monoclinic CaCuMgVSe4 (P2_1/m) | r2SCAN | mean atomic volume: 21 A^3/atom
rhombohedral HeBa3C6 (R-3m) | r2SCAN | mean atomic volume: 17 A^3/atom
rhombohedral SrNi(SeO4)2 (R-3) | r²SCAN+U | mean atomic volume: 13 A^3/atom
monoclinic GeSb2Se5 (P2_1/c) | r²SCAN+rVV10 | mean atomic volume: 28 A^3/atom
tetragonal SrNb (P4/nmm) | r2SCAN | mean atomic volume: 38 A^3/atom
orthorhombic AgCu2Se2 (Pmma) | r2SCAN | mean atomic volume: 19 A^3/atom
monoclinic Li2YMn2Zr2N6H (Cm) | r2SCAN | mean atomic volume: 11 A^3/atom
CuNi3Fe5Cr3O16 (Cm) | r2SCAN | mean atomic volume: 10 A^3/atom
trigonal Ca2Sb2O7 (calcium pyroantimonate) (P3_121) | r2SCAN | mean atomic volume: 13 A^3/atom; vs experiment: Ca2Sb2O7 (Fd-3m): volume 12.27 Å³/atom (diffraction)
rhombohedral Ag3Sn2Te5 (R-3m) | r²SCAN+rVV10 | mean atomic volume: 27 A^3/atom
NaBaAlWO6 (P4/nmm) | r2SCAN | mean atomic volume: 12 A^3/atom
cubic CsAg (Fm-3m) | r2SCAN | mean atomic volume: 55 A^3/atom
tetragonal TlAgSe (P4/nmm) | r2SCAN | mean atomic volume: 26 A^3/atom; vs experiment: TlAgSe (Pnma): volume 25.11 Å³/atom (diffraction)
V2OCl4 (C2/m) | r²SCAN+U+rVV10 | mean atomic volume: 20 A^3/atom
triclinic MnV3O6 (P1) | r²SCAN+U | mean atomic volume: 10 A^3/atom
CrTiF8 (C2/c) | r²SCAN+U+rVV10 | mean atomic volume: 12 A^3/atom
hexagonal ScRu3Ge (P-6) | r2SCAN | mean atomic volume: 15 A^3/atom
InVO4 (P21/c) | r2SCAN | mean atomic volume: 11 A^3/atom; vs experiment: InVO4 (Cmcm): volume 13.53 Å³/atom (diffraction)
orthorhombic Li5BiO (Cmme) | r2SCAN | mean atomic volume: 15 A^3/atom
tetragonal Cs4Ag2Ca2F11 (P4mm) | HSE06 | mean atomic volume: 20 A^3/atom
orthorhombic Sc3O4 (Pnma) | r2SCAN | mean atomic volume: 11 A^3/atom
triclinic Cu2Hf2O5 (P-1) | r2SCAN | mean atomic volume: 15 A^3/atom
Mn3Te2Cl4 (Pnnm) | HSE06+D3 | mean atomic volume: 24 A^3/atom
NaIn4SnSb3 (P-43m) | r²SCAN+rVV10 | mean atomic volume: 33 A^3/atom
LaCo4B4 (P42/n) | r2SCAN | mean atomic volume: 11 A^3/atom
tetragonal VSbO4 (vanadium antimonate) (I4_1md) | r²SCAN+U | mean atomic volume: 11 A^3/atom
CuNiCoSnS4 (P-421m) | r²SCAN+rVV10 | mean atomic volume: 19 A^3/atom
tetragonal Mo4RhB4 (P-4m2) | r2SCAN | mean atomic volume: 11 A^3/atom
orthorhombic CsBa3PbBi (Pmc2_1) | r²SCAN+rVV10 | mean atomic volume: 46 A^3/atom
hexagonal Mo2CoAs3 (P-6m2) | r²SCAN+rVV10 | mean atomic volume: 15 A^3/atom
Ir2WTe6 (P-1) | r²SCAN+rVV10 | mean atomic volume: 25 A^3/atom
orthorhombic CaIr2O5 (Cmcm) | r2SCAN | mean atomic volume: 12 A^3/atom